{"compound": "Ca3Hg2P4", "space_group": "C2/m", "method": "r²SCAN", "remark": "without LO-TO splitting", "highest zone-center phonon [cm-1]": 415}
{"compound": "YSi2TaO8", "space_group": "I-4m2", "method": "MACE-MPA-0 (machine-learned potential)", "remark": "without LO-TO splitting", "highest zone-center phonon [cm-1]": 1014}
{"compound": "ScRhNiCd", "space_group": "F-43m", "method": "PBEsol", "remark": "without LO-TO splitting", "highest zone-center phonon [cm-1]": 226}
{"compound": "Ba4Ge3O10", "space_group": "I4/mmm", "method": "HSE06", "remark": "without LO-TO splitting", "highest zone-center phonon [cm-1]": 623}
{"compound": "K3Cu3P2", "space_group": "R-3m", "system": "pressurized to 4 GPa", "method": "HSE06", "remark": "without LO-TO splitting", "highest zone-center phonon [cm-1]": 394}
{"compound": "ZrRhNiCu", "space_group": "Pmmm", "system": "+3% [001] uniaxial strain", "method": "PBEsol", "remark": "without LO-TO splitting", "highest zone-center phonon [cm-1]": 231}
{"compound": "RbCoSe2", "space_group": "I-4m2", "method": "HSE06", "remark": "without LO-TO splitting", "highest zone-center phonon [cm-1]": 272}
{"compound": "Ni5Al3", "space_group": "Cmmm", "system": "+2% isotropic strain within the (010) plane", "method": "EAM (force field)", "remark": "without LO-TO splitting", "highest zone-center phonon [cm-1]": 391}
{"compound": "BaYBS4", "space_group": "C2/m", "system": "on the lattice of BaBiBS4", "method": "r²SCAN", "remark": "without LO-TO splitting", "highest zone-center phonon [cm-1]": 871}
{"compound": "strontium superoxide", "space_group": "C2/c", "method": "HSE06", "remark": "without LO-TO splitting", "highest zone-center phonon [cm-1]": 1349}
{"compound": "Sr2RuH6", "space_group": "Fm-3m", "system": "+1% isotropic strain within the (001) plane", "method": "r2SCAN+D3(BJ)-ATM", "remark": "without LO-TO splitting", "highest zone-center phonon [cm-1]": 1789}
{"compound": "HfSi2O6", "space_group": "Cm", "method": "PBEsol", "remark": "without LO-TO splitting", "highest zone-center phonon [cm-1]": 883}
{"compound": "ordered Cd0.75Zn0.25Se0.25Te0.75", "space_group": "R3m", "system": "(10-10) plane strained biaxially by -2.25%, remaining dimensions unchanged", "method": "HSE06", "remark": "without LO-TO splitting", "highest zone-center phonon [cm-1]": 224}
{"compound": "rock-salt gallium telluride", "space_group": "Fm-3m", "system": "+1.5% isotropic strain within the (001) plane", "experiment": "unstrained GaTe (C2/m): highest zone-centre phonon 284 cm⁻¹ (Raman scattering)", "method": "PET-MAD-S 1.6 (machine-learned potential)", "remark": "without LO-TO splitting", "highest zone-center phonon [cm-1]": 98}
{"compound": "ordered CdSnP1.5Sb0.5", "space_group": "C2", "system": "+1.5% isotropic strain within the (010) plane", "method": "r²SCAN", "remark": "without LO-TO splitting", "highest zone-center phonon [cm-1]": 320}
{"compound": "ilmenite nickel(II) titanate", "space_group": "R-3", "system": "-1.5% axial strain along [0001] at fixed cross-section", "experiment": "unstrained NiTiO3 (R-3): highest zone-centre phonon 705 cm⁻¹ (powder, Raman spectroscopy)", "method": "r²SCAN", "remark": "not the ground state; without LO-TO splitting", "highest zone-center phonon [cm-1]": 703}